DFT results

HSE06 run on BaIn2Te4 (I-4, No. 82) finished: theoretical band gap = 1.84 eV
HSE06 run on In2GaAlO6 (P-6m2, No. 187) finished: theoretical band gap = 3.59 eV
HSE06 run on sodium tetrafluoroaurate (NaAuF4) (I4/mcm, No. 140) finished: theoretical band gap = 4.24 eV
r2SCAN run on CaNb2WSe6 (P-62m) finished: theoretical band gap = 1.11 eV
r2SCAN run on BaTa2V2O11 (Cm) finished: theoretical band gap = 3.12 eV; vs experimental value: BaTa2V2O11 (R-3m): band gap = 2.36 eV (powder, UV-vis diffuse reflectance)
HSE06 run on K2TaNbO6 (Pm, No. 6) finished: theoretical band gap = 3.54 eV; vs experimental value: KTa0.5Nb0.5O3 (alloy): band gap = 3.6 eV
DD-r²SCANH with spin-orbit coupling run on NaI2O4F3 (C2/m) finished: theoretical band gap = 6.26 eV
HSE06 run on Zn2OF2 (R3m, No. 160) finished: theoretical band gap = 1.64 eV